Simulation summary

According to GW (G0W0@PBE), cubic CaTiO3 (Pm-3m) has a calculated smallest direct gap of 3.866 eV. Experimentally, CaTiO3 (orthorhombic perovskite, Pnma) has a smallest direct gap of 3.5 eV (Gamma-Gamma, approximate). At the SCAN level, GaInAsN (R3m) (remark: doubtful) shows a mean magnitude of the group velocity on the Fermi surface of 3.661 10⁵ m/s. At the PET-OMat-S (machine-learned potential) level, LiLaVAs2 (Pmmm) (+1.2% biaxial strain in the (100) plane) shows a volume of 20.1 A^3/atom. According to GFN1-xTB (tight binding), Pt (Fm-3m) has an elastic stiffness coefficient c11 of 196.4 GPa, an elastic stiffness coefficient c12 of 191.7 GPa and an elastic stiffness coefficient c44 of -23.23 GPa. Measurements on it find a C11 of 346.7 GPa (single crystal, 300 K), a C12 of 254 GPa (extrapolated to 0 K) and a C44 of 76.5 GPa (fcc).